According to DFT-PBE, a Cu2NiSn(100) slab (Pmn2_1) (8.5 Å thick) (remark: doubtful: it includes the strain energy of another functional's geometry) has a surface energy per unit area of 1.13 J/m². According to DFT-PBE, In4NPAs2 (Cm) has a bulk modulus B of 61 GPa. According to DFT-PBEsol, the (10-10) surface of TaNbN2 (P-3m1) (5.0 Å film) has a mean NN distance of 2.103 angstrom, a z_max − z_min of the slab's atomic positions of 3.780 angstrom and a minimum interatomic distance of 2.065 angstrom. According to RPBE, a (11-20) thin film of AgAl3 (film thickness ~10 Å) has a work function φ of 3.84 eV. According to DFT-r2SCAN, a neutral In vacancy (next to 4 As) in In2GaAs2Sb (P3m1) (24-atom cell) has a mean density of states in a window of roughly ±0.4 eV centred on EF of 0.346 states/eV per atom. At the DFT-r2SCAN level, T2-MgAl2C2 shows a theoretical max. energy gap near EF of 2.108 eV and a theoretical HOMO-LUMO gap of 2.108 eV. According to DFT-PBEsol, CdZn2O3 (P3m1) has a lattice parameter a of 3.308 angstrom and a unit-cell edge length c of 16.68 angstrom. At the DFT-PBEsol level, a neutral Sn antisite on the Zn site in kesterite-type Cu2ZnSnS4 (simulation box of 32 atoms) shows an average nearest-neighbor outward relaxation at the defect site of 0.281 angstrom and a largest displacement of a host atom of 0.820 angstrom. According to RPBE, the (110) surface of rutile TiO2 (P42/mnm) (9.9 Å film) has an E_vac − E_CBM of 5.73 eV. In the lab, TiO2 (rutile, P42/mnm) shows an electron affinity of 4 eV (single crystal, derived from Au barrier height, assuming effective mass 9 m0, Au Schottky barrier). According to DFT-PBEsol, MgHfTiO5 (Amm2) has a lattice parameter a of 10.16 angstrom, a unit cell dimension b of 3.854 angstrom, a unit-cell edge length c of 9.980 angstrom, a D_calc of 5.620 g/cm3, a mean NN distance of 1.952 angstrom and a mean nearest-neighbour (NN) distance of titanium for a coordination number of 6 of 1.993 angstrom. According to SCAN, Tl2ZnICl3 (P2_1) (remark: doubtful: it includes the strain energy of another functional's geometry) has an enthalpy of formation of -1.12 eV/atom. At the DFT-PBE level, an O-on-N substitution (site 3 of 3) in HfZr3N4 (Pmmm) (substitution level 1/16) shows a lattice parameter a of 3.239 angstrom, a unit cell dimension b of 4.582 angstrom, a unit-cell edge length c of 6.488 angstrom, a ⟨d⟩ from the doped site to its 6 NNs of 2.369 angstrom and a volumetric strain based on volume per atom of 0.114 %. According to PBEsol+D3, an In2AlPAs2(11-20) slab (P3m1) (8.4 Å thick) has an E_vac − E_CBM of 3.85 eV. At the DFT-PBEsol level, CoPt2Ni (Cmmm) shows an atomic volume of 12.9 A^3/atom. At the PET-MAD-S 1.6 (machine-learned potential) level, a SnGeO4(100) slab (Cmmm) (6.5 Å thick) shows a surface energy per unit area of 1.10 J/m². At the DFT-HSE06 level, P substituting for S in CaBe2CS (P3m1) (under +1.2% of biaxial strain in the (0001) plane (on the ordered crystal's own axes), 1 in 6) shows a theoretical max. energy gap near EF of 1.768 eV and a theoretical HOMO-LUMO gap of 0.000 eV. According to PBE+D3(BJ), an As-on-Se substitution in Sn3S4Se2 (P-3m1) (substitution level 1/8) has a lattice parameter a of 3.708 angstrom, a unit-cell edge length c of 17.89 angstrom, a ⟨d⟩ from the doped site to its 3 NNs of 2.714 angstrom and a volumetric strain based on volume per atom of -0.148 %. At the PET-MAD-S 1.6 (machine-learned potential) level, a Ta2TiC3(10-10) slab (P-3m1) (5.4 Å thick) shows a surface energy per unit area of 3.97 J/m². At the PBE+D3(BJ) level, an isolated sheet of MoSeTe (P6_3mc) (3-layer) (remark: doubtful) shows an E_vac − E_CBM of 5.24 eV. At the DFT-PBE level, the (110) surface of CsKF2 (P4/mmm) (11.7 Å film) shows an E_vac − E_VBM of 5.27 eV. According to PET-OMAD-S (machine-learned potential), KSn2SiP3 (Pmc21) has a bulk modulus B of 21 GPa. At the SevenNet-0 (machine-learned potential) level, a C-on-N substitution in B1 ZrN (substitution level 1/16) shows a ΔE_sub of 1.30 eV. At the WC level, a Bi-on-Te substitution in WSTe (P-6m2) (substitution level 1/8) (remark: doubtful: it includes the strain energy of another functional's geometry) shows a ΔE_sub of 1.05 eV. According to r²SCAN+rVV10, an Al-on-Zn substitution in kesterite Cu2ZnGeTe4 (substitution level 1/5) has a theoretical HOMO-LUMO gap of 0.000 eV. According to DFT-PBE, the (100) surface of Cd4HgTe5 (Imm2) (7.0 Å film) has an E_vac − E_VBM of 5.21 eV. At the DFT-r2SCAN level, the (11-20) surface of CdPbSTe (R3m) (8.4 Å film) shows an E_vac − E_VBM of 5.09 eV. According to DFT (LDA), a neutral Zr vacancy in ZrSiS (P4/nmm) (24-atom cell, from the pure elements) has an E_f of 4.85 eV. According to DFT-PBE, the (100) surface of Hg2ZnTeS2 (Imm2) (8.6 Å film) has an E_vac − E_CBM of 4.41 eV. At the DFT-HSE06 level, ferroelectric NaNO2 shows a theoretical lowest direct band-gap energy E_dir of 4.627 eV. As measured, NaNO2 (Imm2) has an optical gap of 3.22 eV (77 K, optical absorption onset). According to DFT (LDA), a LaNi2P2(100) slab (I4/mmm) (8.0 Å thick) has a work function φ of 4.15 eV. At the DFT (LDA) level, 4Hb-TaSe2 (remark: doubtful: it includes the strain energy of another functional's geometry) shows an enthalpy of formation of -0.84 eV/atom. At the DFT-PBE level, IrRuO4 (Cmmm) shows a D_calc of 9.153 g/cm3, a mean NN distance of 1.969 angstrom, a lattice parameter a of 6.403 angstrom, a unit cell dimension b of 6.407 angstrom, a unit-cell edge length c of 3.160 angstrom and a mean nearest-neighbour (NN) distance of ruthenium for a coordination number of 6 of 1.985 angstrom.